Simulation summary

Within SCAN, AgAu6In2 (C2/m, No. 12) is found to have a near-Fermi-level density of states (DOS, window half-width ≈ 0.2 eV) of 0.298 states/eV per atom.
Ba2TlPCl2 (P-6m2, No. 187) (-0.75% uniaxial strain along [1-100]) was studied in GW (G0W0@LDA), where its calculated band gap E_g equals 1.42 eV.
HfGeSi2O8 (P3, No. 143) was studied in PET-OMAD-S (machine-learned potential), where its atomic volume equals 18.8 A^3/atom.
Within r2SCAN, YZr7 (Immm, No. 71) is found to have an atomic volume of 24.5 A^3/atom.
Within LDA, WOBr2I2 (P1, No. 1) is found to have an average electron effective mass of 0.37 m0.
BiTe (Fm-3m, No. 225) was studied in rSCAN, where its enthalpy of formation equals -0.05 eV/atom. Experiment gives BiTe (P-3m1) a formation enthalpy of -0.1762 eV/atom (298 K, EMF of concentration cells).
Zr2InN MAX phase was studied in r2SCAN, where its atomic volume equals 17.5 A^3/atom.
TiTe2 (Pa-3, No. 205) was studied in r2SCAN+D3(BJ), where its near-Fermi-level density of states (DOS, window half-width ≈ 0.4 eV) equals 0.536 states/eV per atom, its spin polarization near the Fermi level equals 34.67 %, its Hill shear modulus equals 35.16 GPa, its E_Hill equals 87.89 GPa, its highest spin magnetic moment among all atomic sites equals 1.375 Bohr magnetons and its total energy relative to the octahedrally coordinated 1T polytype equals 234.4 meV/atom.
Cd6Rh2Pt (P-3m1, No. 164) was studied in vdW-DF3-opt2, where its near-Fermi-level density of states (DOS, window half-width ≈ 0.2 eV) equals 0.402 states/eV per atom.
Co3Ga (Pm-3m, No. 221) was studied in OFR2, where its atomic volume equals 11.1 A^3/atom.
Within r2SCAN, Mg3Cd3Se4Te2 (P3m1, No. 156) is found to have an elastic stiffness coefficient c13 of 30.94 GPa, an elastic stiffness coefficient c33 of 76.35 GPa, an elastic stiffness coefficient c44 of 13.17 GPa, an isotropic Poisson ratio (VRH) of 0.349, a polycrystalline longitudinal sound velocity of 3.818 km s⁻¹ and a polycrystalline transverse sound velocity of 1.840 km s⁻¹.
Cs2CaCd2Te4 (C2/m) was studied in HSE06, where its calculated lowest direct bandgap equals 2.346 eV.
Within HSEsol, CoFe8Ni3 (P2/m, No. 10) (on the lattice of CoFe8Pt3) is found to have a magnetization M of 2.48 μ_B/atom.
Cs2CaZn2S4 (C2/m, No. 12) (+2% uniaxial strain along [010]) was studied in r2SCAN+D3(BJ)-ATM (remark: doubtful), where its average electron effective mass equals 0.51 m0.
Li2Ba2BiSb (Imma, No. 74) (-1% biaxial strain in the (001) plane) was studied in HSE06, where its atomic volume equals 31.3 A^3/atom.
Within r2SCAN+D3(BJ), C8H12O4 (P-1) is found to have a lattice parameter a of 5.674 Å, a b-axis length of 5.938 Å, a unit-cell parameter c of 6.197 Å, a density of 1.506 g/cm^3, an average nearest-neighbor distance ⟨d_NN⟩ of 1.119 Å and a minimum first-shell coordination distance d_min of O of 0.972 Å.